First-principles data

DFT-HSE06 predicts that the neutral S vacancy (V$_\text{S}$) (site 3 of 5) in a sheet of Pt$_{3}$S$_{5}$Te (27 atoms per supercell) has a theoretical largest spacing between adjacent energy levels near the Fermi level of 0.921 eV and a theoretical occupied-unoccupied gap of 0.921 eV.
DFT-r2SCAN predicts that Hg substituting for Al (3-fold site) in IrAl3 (P63/mmc) (4.17% Hg) has an electronic density of states near the Fermi level (within about 0.4 eV) of 0.168 states/eV per atom.
DFT-HSE06 predicts that the scandium zirconium nitride Sc$_{2}$ZrN$_{3}$ (Immm) (remark: doubtful: it includes the strain energy of another functional's geometry) has a ΔE$_{f}$ of -2.05 eV atom⁻¹.
DFT-r2SCAN predicts that Pd at the vanadium position (Pd$_\text{V}$) (7-fold site) in vanadium sulfide V$_{5}$S$_{4}$ (I4/m) (substituted fraction x = 1/15) has a substitution energy of 1.67 eV.
DFT-HSE06 predicts that intermetallic Ti$_{4}$PtZn (P4/mmm) has an electronic density of states near the Fermi level (within about 0.2 eV) of 0.463 states/eV per atom.
HISS gives a sheet of MoO2Cl2 (Cc) (1 layer) a theoretical lowest direct bandgap of 3.822 eV.
rev-vdW-DF2 gives Tl substituting for Ge in GeSb2Te4 (R3m) (1 in 4) (remark: doubtful: it includes the strain energy of another functional's geometry) a substitution energy of 0.15 eV.
DFT (LDA) gives Cd at the Ta position (Cd$_\text{Ta}$) in B-O$_{5}$Ta$_{2}$ (C2/c) (substituted fraction x = 1/8) (remark: doubtful: it includes the strain energy of another functional's geometry) a substitution energy of 13.23 eV.
DFT-r2SCAN gives intermetallic BaIrRhCu (R3m) a bulk modulus K of 89 GPa.
DFT-HSE06 predicts that the (110) surface plane of intermetallic Fe$_{4}$Ir (I4/m) (film 9.1 angstroms in thickness) has a work function of 3.61 eV.
MACE-MPA-0 (machine-learned potential) gives Mg at the Sc position (Mg$_\text{Sc}$) in yttrium scandium aluminum nitride YScAl$_{2}$N$_{4}$ (P2/m) (substituted fraction x = 1/4) a substitution energy of 1.92 eV.
HSE12 gives a sheet of SiP (R3m) (4 layers) an electron effective mass m* of 0.25 m0.
DFT-HSE06 predicts that the (100) surface of Li3ClI2 (Imm2) (4.3 Å film) has a theoretical lowest direct bandgap of 5.878 eV.
PET-OMat-S (machine-learned potential) gives Cd6Te4SSe (Cm) a v$_{t}$ (polycrystal) of 1.579 km s⁻¹ and an elastic Debye temperature θ$_{D}$ of 163.9 K.
DFT-PBEsol predicts that intermetallic MgCu$_{9}$In$_{2}$ (C2/m) (remark: doubtful: it relaxed to a cell whose proportions differ from the given one's by over 8%) has an electronic density of states near the Fermi level (within about 0.4 eV) of 0.375 states/eV per atom.
DFT-PBEsol predicts that the (110) surface plane of ordered Zr$_{2.5}$Ti$_{0.5}$Zn$_{2}$ (P4/mmm) (film 9.2 angstroms in thickness) has an electronic density of states near the Fermi level (within about 0.2 eV) of 1.011 states/eV per atom.
In experiments on Ti3Ir (Pm-3n), the band gap is 0 eV (a metal, no gap). DFT-r2SCAN predicts that Ti3Ir (Fm-3m) has a theoretical bandgap of 0.00 eV.
DFT-r2SCAN predicts that Ga6As5N (P31m) has a bulk modulus K of 84 GPa.
DFT-r2SCAN predicts that Zn at the Ag position (Zn$_\text{Ag}$) (6-fold site) in intermetallic YAg$_{5}$ (F$\bar{4}$3m) (substituted fraction x = 1/20) has a substitution energy of -0.40 eV.
LDA+U predicts that VGeO4 (I41md) has a theoretical bandgap of 1.47 eV.
DFT-HSE06 predicts that ZnInGeAs3 (Cm) (remark: doubtful) has a theoretical bandgap of 0.25 eV.
DFT-PBEsol gives the (100) surface plane of intermetallic IrCuZnGa (I$\bar{4}$m2) (film 5.7 angstroms in thickness) a work function of 4.67 eV.
mBEEF gives YLuGe2O7 (C2) an electron effective mass m* of 0.45 m0.
DFT-PBEsol gives the (100) surface plane of intermetallic CaMg$_{2}$Zn$_{9}$ (C2/m) (film 12.7 angstroms in thickness) a work function of 4.28 eV.